First-principles data

HSE06 run on CuHg2GaS4 [I-42m, no. 121] finished: calculated bandgap energy = 1.1 eV
SevenNet-l3i5 (machine-learned potential) run on Sr2Al2Sn3 [C2/m] finished: E_form = -0.3 eV/atom
r²SCAN run on AgCu3Au3In [P3m1], 2 + 2 superlattice finished: ρ = 13.06 g/cm^3, average distance from each atom to its closest neighbor = 2.656 Å, unit cell dimension a = 5.724 Å, c lattice constant = 8.998 Å, avg. distance from Cu to its 12 NNs = 2.764 Å, avg. distance from Au to its 12 NNs = 2.879 Å
r²SCAN run on CoNiSi2 [Pmn2_1, no. 31], 2/2 superlattice finished: avg. distance from Co to its 10 NNs = 2.463 Å
PBEsol run on TaMo3 [P4/mmm, no. 123] finished: electronic density of states near the Fermi level (within about 0.4 eV) = 0.518 states/eV per atom
HSE06 run on Ir4CoPtNi2 [P-4m2, no. 115], 2/2 superlattice finished: calculated bandgap energy = 0.0 eV
PET-OMat-S (machine-learned potential) run on Hf4Ga2BC [R3m], 1 + 1 superlattice finished: cell volume per atom = 17 Å^3/atom
HSE06+D3 run on silicon phosphide, two-dimensional crystal, bilayer, one layer rotated by 180°, P at the hollow site finished: conduction band minimum below the vacuum level = 4.3 eV
HSE06 run on BaSr2TeSeS [P1, no. 1], 2/2 superlattice finished: hole effective mass (harmonic mean over directions) = 0.501 m_0
PBEsol run on Cu3FeS4 [P-43m, no. 215] finished: Poisson's ratio (Voigt–Reuss–Hill average) = 0.286, longitudinal wave velocity of the polycrystalline aggregate = 4.186 km/s, transverse acoustic velocity vT in polycrystalline form = 2.292 km/s, θD^el = 289.5 K
HSE12 run on Po2Bi2S, two-dimensional crystal, two monolayers in the same orientation, polonium above sulfur finished: ionisation energy = 5.2 eV
r²SCAN run on Sn4SSeTe2 [R-3m] finished: E_form = -0.3 eV/atom
WC run on HfFeIrAl [F-43m, no. 216] (remark: doubtful: the gap is so narrow that the bands may be crossed or inverted) finished: calculated bandgap energy = 0.1 eV
vdW-DF2 run on Cd5Y [Cmmm, no. 65] (remark: doubtful: it includes the strain energy of another functional's geometry) finished: E_form = -0.1 eV/atom
r²SCAN run on Ba2SbSnAs [P21/m] (remark: doubtful) finished: unit cell dimension a = 7.621 Å, c lattice constant = 11.60 Å
LDA run on A15 Mo3Ga [Pm-3n] (remark: doubtful: the k-mesh, or the interpolation on it, may be too coarse) finished: electronic density of states near the Fermi level (within about 0.4 eV) = 0.467 states/eV per atom
PET-OMat-S (machine-learned potential) run on Cu3C [R-3c, no. 167] finished: C44 = 33.30 GPa, max. Γ phonon freq. (computed cell) = 658.6 cm^-1, Poisson's ratio (Voigt–Reuss–Hill average) = 0.368, longitudinal wave velocity of the polycrystalline aggregate = 3.742 km/s, transverse acoustic velocity vT in polycrystalline form = 1.712 km/s, θD^el = 254.8 K
PBEsol run on NbVC2 [Pmmn, no. 59], 4/4 superlattice finished: electronic density of states near the Fermi level (within about 0.4 eV) = 0.499 states/eV per atom
r²SCAN run on dizirconium silicide [P4/nmm, no. 129] finished: cell volume per atom = 20 Å^3/atom [observed: Zr2Si (I4/mcm): volume = 19.39 Å³/atom (diffraction)]
r²SCAN run on NiO [P42/mmc] finished: ρ = 6.428 g/cm^3, average distance from each atom to its closest neighbor = 1.866 Å, unit cell dimension a = 2.789 Å, c lattice constant = 4.960 Å, avg. distance from Ni to its 4 NNs = 1.866 Å [observed: NiO (bunsenite, Fm-3m): density = 6.67 g/cm³]
r²SCAN run on TiV2Mo [Immm, no. 71] finished: unit cell dimension a = 3.090 Å, b lattice parameter = 4.404 Å, c lattice constant = 8.664 Å, ρ = 6.919 g/cm^3, average distance from each atom to its closest neighbor = 2.591 Å, avg. distance from Ti to its 14 NNs = 2.858 Å
revTPSS run on Pt2Ag [P-3m1, no. 164] finished: electronic density of states near the Fermi level (within about 0.4 eV) = 0.966 states/eV per atom
r²SCAN run on Cs3RbSn4Bi4 [Cm] finished: avg. distance from Bi to its 3 NNs = 3.020 Å
SCAN+rVV10 run on CsZnP [P6_3/mmc, no. 194] finished: hole effective mass (harmonic mean over directions) = 0.217 m_0